DFT results

When GeBi$_2$Te$_4$ in R3m is calculated with optB88-vdW, the formation energy is -0.2 eV/atom. Experimentally, GeBi2Te4 (alloy, R-3m) has a formation enthalpy of -114 kJ/mol (quantitative DTA).

We ran HLE17 on Tl$_2$PdO$_2$ in Cmc2$_1$ and found that its electron effective mass is 0.44 m_e.

When Sc$_3$NiAu$_2$ in P4/mmm is calculated with PBEsol, the lowest optical phonon at the zone centre (negative if imaginary) is 54.43 cm⁻¹.

When CaAu$_2$Ge$_2$ in I4/mmm is calculated with r2SCAN, the density is 9.408 g/cm³, the mean distance to the nearest neighbour is 2.694 Å, the lattice constant a is 4.447 Å, the lattice constant c is 10.34 Å and the mean distance from the Au site to its 4 nearest neighbours is 2.610 Å. Experiment gives it a density of 9.58 g/cm³ (ThCr2Si2 type, X-ray density, X-ray diffraction) and a = 4.43, c = 10.23 Å (diffraction).

We ran HISS+SOC on TaPd$_2$Al in P4/mmm (-1% biaxial strain in the (001) plane) and found that its volume is 15 Å³/atom.

We ran PET-OMat-S (machine-learned potential) on Au$_3$Sb in I4/mmm and found that its volume is 20 Å³/atom.

When Ti$_2$CuAl$_3$ in R-3m (+0.75% biaxial strain in the (11-20) plane) is calculated with PBEsol+SOC, the magnetic moment is 0.1 μB/atom.

We ran SevenNet-l3i5 (machine-learned potential) on Hf2RuZn in Fm-3m and found that its volume is 18 Å³/atom.